Calculated properties

Formula, Space group, Case, Method, Remark, Average volume per atom [Å³/atom], measured
B2 TiCo, Pm-3m, -0.75% uniaxial strain along [111], GGA-PBE, doubtful, 13, -
HfNb7N8, "Cmmm, no. 65", -, GGA-PBEsol, -, 11, -
Co5Rh, "Pmm2, no. 25", -, r²SCAN, -, 11, -
YPt3B, "Pm-3m, no. 221", -, r²SCAN, -, 16, -
CaMg14W, P-6m2, -, LDA, -, 21, -
LuGa2AlO6, "R3, no. 146", -, SevenNet-0 (machine-learned potential), -, 10, -
ordered MgSn0.5Si0.5O3, "R3, no. 146", -, PBE+U, -, 10, -
Ti3Mo3SiGe2, "P-62m, no. 189", -, GGA-PBE, -, 16, -
Ni3As4O14, "P-1, no. 2", -, PBE+U, -, 13, -
face-centered cubic platinum, -, -, rVV10, -, 16, volume 15.08 Å³/atom (diffraction)
RuCo5, "P2/m, no. 10", -, GGA-PBE, -, 11, -
CoAu3, "Pm-3m, no. 221", -, EAM (force field), not the ground state, 15, -
LiScAs2O7, C2, -, GGA-PBEsol, -, 13, -
Ti3W4, "Fmmm, no. 69", uniaxial strain ∥ [001]: -1.6%, PET-MAD-S 1.6 (machine-learned potential), -, 16, -
MoTi2Si6, "P-3m1, no. 164", under 5 GPa, GGA-PBE, -, 15, -
ordered Cu3Ta0.5Nb0.5Se4, "P-42m, no. 111", -, PET-OMAD-S (machine-learned potential), -, 22, -